{"compound": "Lu8Si8O27", "space_group": "#1", "method": "DFT-r2SCAN", "formation energy per atom [eV atom⁻¹]": -3.40}
{"compound": "YbWO4", "space_group": "#60", "method": "DFT-r2SCAN", "volume per atom [Å3/atom]": 13.2}
{"compound": "Bi2Ge3Te6", "space_group": "#166", "measured": "Bi2Ge3Te6 (R3m): volume = 28.37 Å³/atom (diffraction)", "method": "r2SCAN+D4", "volume per atom [Å3/atom]": 30.4}
{"compound": "ZnAlSbSe", "space_group": "#160", "system": "(11-20) surface plane", "method": "r2SCAN+rVV10", "γ_surf [J/m2]": 0.56}
{"compound": "AlGeSe", "space_group": "#166", "system": "V_Se^0 defect, Se-rich", "method": "r2SCAN+rVV10", "formation energy E_f [eV]": 4.05}
{"compound": "TaRh4", "space_group": "#87", "method": "DFT-r2SCAN", "volume per atom [Å3/atom]": 14.4}
{"compound": "TaIrSn", "space_group": "F-43m", "method": "r2SCAN+rVV10", "incompressibility [GPa]": 203}
{"compound": "Ba31ScO31N", "space_group": "#99", "method": "r2SCAN0", "net magnetic moment μ [μ_B/atom]": 0.00}